Computed values

CCTO (Ti4Cu3CaO12) | PET-OMat-S (machine-learned potential) | volume 10 Å³ per atom [lab value: volume = 10.09 Å³/atom (diffraction)]
Pb2ScTaO6 (space group P4/mmm) | SevenNet-0 (machine-learned potential) | volume 14 Å³ per atom